At the r2SCAN meta-GGA level, LuRu3B2 (space group No. 191) ((0001) in-plane biaxial strain of -3%) shows a calculated bandgap energy of 0.0 eV. Measurements on unstrained LuRu3B2 (P6/mmm) find a band gap of 0 eV (a metal, no gap). According to HSE06 hybrid DFT, Ba2SnPbO6 (space group No. 225) ((001) in-plane biaxial strain of -1%) has a calculated bandgap energy of 0.5 eV. At the DFT-LDA level, 2H-GaS shows a calculated bandgap energy of 1.3 eV. In experiments on it, the band gap is 2.5 eV. At the DFT-LDA level, 1T-TaS2 (at a pressure of 4 GPa) shows a calculated bandgap energy of 0.0 eV. According to DFT (PBEsol), BaCaGa4 (space group No. 47) has a calculated bandgap energy of 0.0 eV. At the r2SCAN meta-GGA level, Au4CuIn2Sn (space group No. 25) (at a pressure of 8 GPa) shows a calculated bandgap energy of 0.0 eV. At the HSE06 hybrid DFT level, ScAlSiO (space group No. 166) shows a calculated bandgap energy of 0.0 eV. According to HSE06 hybrid DFT, Ga4AlAs5 (space group No. 82) ((001) in-plane biaxial strain of -1.6%) has a calculated bandgap energy of 1.7 eV. In experiments on Al0.2Ga0.8As (alloy, F-43m), the band gap is 1.7 eV (film, host layers of quantum well solar cell). At the revPBE+U level, Mg3ZnO4 (space group No. 166) shows a calculated bandgap energy of 3.6 eV. At the rSCAN level, InAgHf2O6 (space group No. 121) shows a calculated bandgap energy of 1.5 eV. At the GLLB-SC level, InGaPAs (space group No. 160) shows a calculated bandgap energy of 0.6 eV. At the r²SCAN+rVV10 level, AuGaS2 (space group P-6m2) shows a calculated bandgap energy of 0.0 eV. At the DFT (PBEsol) level, Cs4GaVAs4 (space group No. 23) shows a calculated bandgap energy of 0.0 eV. At the HSE06@PBE level, AgInPCl (space group No. 156) ((10-10) in-plane biaxial strain of +4.5%) shows a calculated bandgap energy of 1.3 eV. At the DFT (PBE) level, In2NAs (space group No. 156) (+1.5% biaxial strain in (0001), no Poisson relaxation) shows a calculated bandgap energy of 0.0 eV. According to HSE06 hybrid DFT, ScBN2 (space group No. 160) (using the InBN2 cell parameters) has a calculated bandgap energy of 3.5 eV. At the RPBE level, BaPbOS (space group R3m) (-2% uniaxial strain along [0001]) shows a calculated bandgap energy of 1.9 eV. According to PBE0@PBE, perovskite CsCdF3 (uniaxial [110] strain of +1%) has a calculated bandgap energy of 6.1 eV. At the DFT (PBEsol) level, CoRuAl2 (space group No. 123) (uniaxial [001] strain of -3%) shows a calculated bandgap energy of 0.0 eV. According to r2SCAN meta-GGA, an atomically thin sheet of Hf3S2Se2Te2 (biaxial in-plane strain ε = -1%) has a calculated bandgap energy of 0.0 eV. According to r2SCAN meta-GGA, Ba3Ti2SnO9 (space group No. 65) (+2.25% [010]/[100] shear strain) has a calculated bandgap energy of 2.7 eV. According to HSE06 hybrid DFT, HfTiI8 (space group No. 3) has a calculated bandgap energy of 1.9 eV. According to optB88-vdW, Cd3STe2 (space group No. 8) has a calculated bandgap energy of 0.2 eV. At the HSE06 hybrid DFT level, Al2PSb (space group No. 160) shows a calculated bandgap energy of 1.1 eV. According to GLLB-SC, W4Se7Te (space group P3m1) (+3% biaxial strain in the (0001) plane) has a calculated bandgap energy of 0.5 eV. At the WC level, Ge3Si (space group No. 156) (remark: doubtful: the gap is so narrow that the bands may be crossed or inverted) shows a calculated bandgap energy of 0.1 eV. At the HSE06@PBE level, Sn4S5Se3 (space group Cm) shows a calculated bandgap energy of 1.2 eV. When SnS1.25Se0.75 (alloy, P-3m1) is measured, the optical gap is 1.71 eV (300 K, piezoreflectance). At the DFT (PBEsol) level, CoAgAlAs (space group No. 6) ((001) in-plane biaxial strain of -2.25%) shows a calculated bandgap energy of 0.0 eV. According to rSCAN, WMo3N4 (space group P-3m1) has a calculated bandgap energy of 0.0 eV. At the DFT-LDA level, PbHfCSe (space group No. 156) shows a calculated bandgap energy of 0.0 eV. At the HSE06@PBE level, KSr2AsI2 (space group No. 187) shows a calculated bandgap energy of 1.7 eV. According to GW (G0W0@PBE), wurtzite GaP (space group No. 186) has a calculated bandgap energy of 2.0 eV. Experiment gives GaP (P63mc) a band gap of 2.19 eV (nanostructure, film, 10 K, photoluminescence excitation).